Computed values

Crystal & Symmetry & Case & Theory & Remark & Result & measured \\
\hline
Nb3MoAl2C2 & #156 & - & DFT-r2SCAN & - & formation energy -0.5 eV per atom & - \\
Ca2YAgSe4 & #10 & - & DFT-r2SCAN & - & mean electron effective mass 0.46 electron masses & - \\
ordered Si0.5Ge0.5 & #164 & - & vdW-DF-cx & - & energy relative to the zinc blende structure 8.94 meV/atom & - \\
BeMgCd2Te4 & #111 & +1.6% biaxial strain in the (001) plane & DFT-PBEsol & - & calculated band gap 1.5 eV & - \\
LaRh2Si2N & #139 & - & DFT-HSE06 & - & bulk modulus 183 GPa & - \\
SrPd7 & Fm-3m & - & DFT-HSE06 & - & bulk modulus 124 GPa & - \\
ScSeF & #129 & - & DFT-HSE06 & - & calculated band gap 1.4 eV & - \\
ZrWTi2Si4 & Pm & - & DFT-PBEsol & - & elastic Debye temperature 511.5 K & - \\
C15 NbCr2 & #227 & - & rVV10 & without LO-TO splitting & highest zone-center phonon frequency 405 cm⁻¹ & - \\
S & Cmme & at 2 GPa & HSE06+D3 & - & calculated band gap 1.5 eV & S (Fddd) at ambient pressure: band gap = 2.6 eV (300 K) \\
orthorhombic TiPd martensite & - & +2.4% biaxial strain in the (100) plane & DFT (LDA) & - & density of states within about 0.2 eV of the Fermi level 1.204 states/eV per atom; mean Fermi velocity 2.781 10⁵ m/s; energy relative to the unstrained cell 12.66 meV/atom; mean in-plane stress, positive in tension 5.649 GPa & - \\
KFeF6 & R-3m & - & r²SCAN+SOC & - & net magnetic moment 0.4 μB per atom & - \\
Pb6GeSn5 & #156 & - & DFT (LDA) & - & calculated band gap 0.0 eV & - \\
SrSnSe2 & #123 & - & DFT-PBEsol & - & elastic Debye temperature 240.0 K & - \\
ordered Zr0.5Ti0.5CoCuIn & #115 & - & r²SCAN+SOC & - & volume 15 Å³ per atom & - \\
Li2YScSeS3 & #6 & - & DFT-PBEsol & - & lowest optical phonon at the zone centre (negative if imaginary) 81.12 cm⁻¹; mean electronic relative permittivity 7.003; long-wavelength refractive index (mean over directions) 2.646 & - \\
Cd3Al2GaSb3Te3 & #8 & - & DFT-HSE06 & - & density 5.235 g/cm³; mean distance to the nearest neighbour 2.702 Å; lattice constant a 7.720 Å; lattice constant b 13.37 Å; lattice constant c 7.863 Å; β of the conventional cell 109.1 ° & - \\
In5Al2As5Sb2 & #160 & - & PET-MAD-S 1.6 (machine-learned potential) & - & volume 29 Å³ per atom & - \\
NiB & Cmcm & -4.5% uniaxial strain along [010], other dimensions held & DFT-PBEsol & - & lowest optical phonon at the zone centre (negative if imaginary) 234.5 cm⁻¹ & - \\
2H-barium nickelate & - & -1.5% biaxial strain in the (10-10) plane & DFT-r2SCAN & - & volume 13 Å³ per atom & unstrained BaNiO3 (P63/mmc): volume = 13.20 Å³/atom (diffraction) \\
Ca2MgN2 & #12 & -1% biaxial strain in the (001) plane & DFT-PBEsol & - & lowest optical phonon at the zone centre (negative if imaginary) 147.6 cm⁻¹ & - \\
M-YTaO4 & C2/c & +1% uniaxial strain along [100] & r²SCAN+SOC & - & calculated band gap 4.7 eV & unstrained YTaO4 (C2/c): band gap = 5.0 eV (transmittance) \\
Ti4IrCu & P4/mmm & - & optB88-vdW & - & formation energy -0.4 eV per atom & - \\
CsNdO2 & #166 & at 8 GPa & DFT-PBEsol & doubtful: the run may have ended in a false, metastable or unconverged electronic or spin state; without LO-TO splitting & highest zone-center phonon frequency 447 cm⁻¹ & - \\